DFT results

1. RbLiSnCl6 in P312, trigonal, (0001) in-plane biaxial strain of +1.6%: PBEsol (remark: without LO-TO splitting) highest-frequency Γ mode without LO–TO splitting 310 cm⁻¹
2. Pt2Al3 in P-3m1, trigonal: HSE06 electronic density of states near the Fermi level (within about 0.2 eV) 0.152 states/eV per atom
3. Ni2PdIn in P4/mmm, on the lattice of Ni2AuIn: SCAN magnetic moment 0.21 μB per atom
4. SrNiRuSiGe in C2221, orthorhombic: PET-OMat-S (machine-learned potential) volume 18.2 Å3/atom
5. MgZn8 in I4/mmm, tetragonal: WC calculated bandgap energy 0.00 eV
6. ZrGeO4 in C2/m, monoclinic: r²SCAN volume 13.0 Å3/atom; vs observed: ZrGeO4 (I41/a): volume 10.41 Å³/atom (diffraction)
7. Ta2W3Mo in Amm2, orthorhombic: r2SCAN+SOC E_f -0.11 eV per atom
8. TiTaCu4 in Immm, orthorhombic: HSE06 calculated bandgap energy 0.00 eV
9. Cr3W5 in Im-3m: r2SCAN+rVV10 E_f 0.15 eV per atom
10. Mg3Zn2Se5 in R-3m: r2SCAN+D3(BJ)-ATM volume 19.5 Å3/atom
11. hexagonal FeGe in P6/mmm, +3% biaxial strain in the (10-10) plane, other dimensions held: PBEsol electronic density of states near the Fermi level (within about 0.2 eV) 0.822 states/eV per atom, spin polarization P close to the Fermi level -47.20 %, largest atomic spin magnetic moment 1.585 μB, ΔE vs. the undeformed cell 26.64 meV/atom, average of the two in-plane principal stresses (tension taken as positive) 9.699 GPa; vs observed: unstrained FeGe (hexagonal, P6/mmm): ordered moment 1.67 μB (for Fe, 4.2 K)
12. Mg2BiPO6 in Cmcm: SevenNet-l3i5 (machine-learned potential) volume 12.8 Å3/atom; vs observed: Mg2BiPO6 (Pnma): volume 12.25 Å³/atom (diffraction)
13. MgTa3C in Pm-3m: PBEsol E_f 0.00 eV per atom
14. Mg3SSe2 in P3m1, trigonal: r2SCAN+D3(BJ)-ATM direction-averaged hole mass m_h (harmonic mean) 0.857 m_0
15. VPt in P4/mmm, tetragonal: PBEsol electronic density of states near the Fermi level (within about 0.2 eV) 0.701 states/eV per atom, average electron speed at the Fermi level 4.540 10⁵ m/s
16. SnPbS2 in Pm: optB88-vdW (remark: doubtful: the cells may differ in a second way, such as a distortion that only some of them made, so their differences needn't come from the stated change) calculated bandgap energy 0.53 eV; vs observed: SnPbS2 (Pnma): optical gap 1.05 eV
17. SnCl4 in I-42m, tetragonal: r2SCAN+D3(BJ) calculated bandgap energy 3.80 eV
18. Ti2W3 in R-3m, rhombohedral: optB88-vdW volume 16.0 Å3/atom
19. Nb4InAlC2 in P-6m2, hexagonal: r²SCAN basal-plane resistivity due to electron-phonon scattering at 300 K 17.75 μΩ cm, ρ_c (phonon-limited, 300 K) 78.33 μΩ cm, λ 0.406, electronic mean free path at T = 300 K 6.397 nm
20. LiCo2GaO4 in I-42m, tetragonal: MACE-MPA-0 (machine-learned potential) (remark: not the ground state) volume 11.8 Å3/atom
21. Sr2BiSbO6 in R-3: SevenNet-0 (machine-learned potential) volume 15.3 Å3/atom
22. CdSnAs2 in P-4m2: r²SCAN lowest zone-center optical phonon frequency (negative if imaginary) 44.48 cm⁻¹, direction-averaged lattice contribution to the thermal conductivity at 300 K 10.37 W/m-K, lattice thermal conductivity perpendicular to the c axis at 300 K 11.01 W/m-K, lattice thermal conductivity in the c direction at 300 K 9.077 W/m-K, directionally averaged lattice thermal conductivity at 300 K without isotope scattering 10.68 W/m-K; vs observed: CdSnAs2 (I-42d): thermal conductivity 4 W/(m K) (298 K)
23. MgLaAg2Hg2 in P-3m1, trigonal: HISS calculated bandgap energy 0.00 eV
24. LaTiSi3 in P63/mmc, hexagonal: v2-sregTM calculated bandgap energy 0.00 eV